DFT results

compound & space group & system & method & remark & result & lab value \\
\hline
Sn$_{4}$S$_{3}$Te & Amm2 & ε$_{biax}$ = -0.8% in the (100) plane & mBEEF & - & cell volume per atom 27.1 A^3/atom & - \\
W$_{2}$Mo$_{2}$Se$_{3}$Te$_{5}$ & Cm & - & r²SCAN+rVV10 & - & unit-cell edge length a 28.33 Å; b-axis lattice constant 3.456 Å; unit cell dimension c 5.981 Å; mass per unit volume 8.322 g cm⁻³; nearest-neighbor distance averaged over all atoms 2.615 Å; interaxial angle β in the conventional cell 102.2 degrees & - \\
ZrMo$_{3}$Se$_{8}$ & R-3m & - & r²SCAN+rVV10 & - & mass per unit volume 6.425 g cm⁻³; nearest-neighbor distance averaged over all atoms 2.567 Å; unit-cell edge length a 6.829 Å; unit cell dimension c 19.41 Å; avg. NN distance at the Mo site (6 neighbors) 2.563 Å & - \\
TiRh$_{3}$B & Pm-3m & - & r²SCAN & - & polycrystalline longitudinal elastic wave velocity v$_{l}$ 6.390 km s⁻¹; polycrystalline transverse sound velocity 3.364 km s⁻¹; θ$_{D}$ from elastic constants 473.2 K & - \\
C$_{3}$H$_{20}$N$_{4}$O$_{10}$ & Fmm2 & - & DD-r²SCANH & - & calculated minimum direct energy gap 9.364 eV & - \\
YRu2Cd3 & P6/mmm & at 15 GPa & SevenNet-0 (machine-learned potential) & - & cell volume per atom 18.3 A^3/atom & - \\
Hf5S6Te4 & P3m1 & +1.5% biaxial strain in the (0001) plane & r²SCAN+D3(BJ) & - & out-of-plane strain ε$_{⊥}$ for the (0001) orientation -0.830 % & - \\
Pb$_{2}$SeBr$_{2}$ & R-3m & - & rev-vdW-DF2 & - & hole effective mass m$_{h}$* harmonically averaged over directions 0.523 mₑ; G$_{H}$ 10.90 GPa; aggregate Young's modulus Y (VRH) 27.97 GPa; second-order elastic constant C$_{11}$ 45.62 GPa; second-order elastic constant C$_{12}$ 14.22 GPa & - \\
magnesium tantalate & C2/m & - & r²SCAN & - & calculated minimum direct energy gap 4.944 eV & MgTa2O6 (P42/mnm): optical gap 4.28 eV (at an unstated temperature, from the absorption edge in transmission, on a single crystal) \\
Ti$_{5}$Mo$_{4}$Al & P4/mmm & - & LDA & - & average DOS within approximately ±0.2 eV of the Fermi level 1.289 states/eV per atom & - \\
B$_{6}$As$_{5}$Sb & Cm & ε$_{biax}$ = +1% in the (001) plane & GLLB-SC & - & m$_{e}$* 0.29 mₑ & - \\
Sr$_{3}$Pb$_{3}$N$_{2}$Bi$_{2}$ & P-3m1 & - & HSE06 & doubtful: the gap is so narrow that the bands may be crossed or inverted & calculated electronic band gap 0.10 eV & - \\
TaSe2 & R-3m & -0.8% biaxial strain in the (0001) plane & r²SCAN+D3(BJ) & - & cell volume per atom 22.1 A^3/atom & unstrained TaSe2 (P63/mmc): volume 21.75 Å³/atom (diffraction) \\
Y3ScGeBiSe2 & Pm & on the lattice of Y3ScGeBiTe2 & PBEsol & - & average DOS within approximately ±0.2 eV of the Fermi level 0.317 states/eV per atom & - \\
CuAlOSe & P4/nmm & at 0.5 gigapascals & rev-vdW-DF2 & - & calculated electronic band gap 0.00 eV & - \\
Mn2Fe3Pt3 & R3m & at 9 GPa & PBEsol & doubtful: the cells may be in different spin or electronic states, so their differences needn't come from the stated change & unit-cell edge length a 2.605 Å; unit cell dimension c 49.88 Å; mass per unit volume 14.65 g cm⁻³; nearest-neighbor distance averaged over all atoms 2.489 Å; min. Pt–1NN distance 2.605 Å; largest Pt–ligand distance in the first coordination shell 2.650 Å & - \\
Hg$_{2}$InAlCl$_{4}$ & Cm & - & LDA & - & m$_{e}$* 0.60 mₑ & - \\
YScCu$_{2}$O$_{2}$Se$_{2}$ & P4mm & - & r²SCAN & - & unit-cell edge length a 3.781 Å; unit cell dimension c 8.741 Å; mass per unit volume 5.992 g cm⁻³; nearest-neighbor distance averaged over all atoms 2.315 Å & - \\
Sr$_{4}$PbS$_{5}$ & I4/m & - & PET-MAD-S 1.6 (machine-learned potential) & - & G$_{H}$ 34.06 GPa; aggregate Young's modulus Y (VRH) 84.20 GPa; second-order elastic constant C$_{11}$ 112.5 GPa; second-order elastic constant C$_{12}$ 27.91 GPa; second-order elastic constant C$_{13}$ 18.63 GPa; second-order elastic constant C$_{33}$ 123.2 GPa & - \\
TaNbCo$_{4}$ & P-3m1 & - & HSE06 & doubtful & E$_{f}$ -0.10 eV per atom & - \\
Cu$_{4}$CdSnS$_{6}$ & P2/m & - & PET-OMat-S (machine-learned potential) & - & E$_{f}$ -0.19 eV per atom & - \\
InGaAlN$_{3}$ & Pmm2 & 20% unlike-species pairs, Pmm2 ordering & HSE06 & doubtful: it includes the strain energy of another functional's geometry & energy per atom referenced to the Pmm2-ordered phase with 60% unlike pairs 3.586 meV/atom & - \\
Sc$_{4}$AuAg$_{2}$Al & R-3m & - & PET-OMAD-S (machine-learned potential) & - & second-order elastic constant C$_{44}$ 30.89 GPa; ν (Hill average) 0.331; polycrystalline longitudinal elastic wave velocity v$_{l}$ 4.490 km s⁻¹; polycrystalline transverse sound velocity 2.256 km s⁻¹; θ$_{D}$ from elastic constants 281.5 K & - \\
NbPtIn & P-62m & - & MACE-MPA-0 (machine-learned potential) & without LO-TO splitting & highest-frequency Γ mode without LO–TO splitting 185 cm^-1 & - \\
Nb5Cd & Cmmm & - & PBEsol & without LO-TO splitting & highest-frequency Γ mode without LO–TO splitting 230 cm^-1 & - \\
selenium & Pm-3m & - & HSE03 & - & calculated electronic band gap 0.00 eV & Se (hexagonal, P3121): band gap 1.74 eV (300 K, direct) \\
Hf$_{6}$PdGa$_{2}$ & P-62m & - & AM05 & - & average DOS within approximately ±0.2 eV of the Fermi level 0.903 states/eV per atom & - \\
ZrTaS$_{2}$Te$_{2}$ & P3m1 & -2.4% [1-100] uniaxial strain & rev-vdW-DF2 & - & cell volume per atom 23.9 A^3/atom & - \\
LuZnSn$_{2}$ & P4/nmm & - & WC & - & cell volume per atom 21.7 A^3/atom & - \\
Mg$_{2}$RuCu & P4/mmm & ε$_{biax}$ = +2% in the (110) plane & HSE06 & - & cell volume per atom 15.3 A^3/atom & - \\
hafnium germanate & I-4m2 & - & RPA@r²SCAN & - & E$_{f}$ -2.68 eV per atom & - \\
LiAu$_{2}$ & Fd-3m & - & OFR2 & - & calculated electronic band gap 0.00 eV & - \\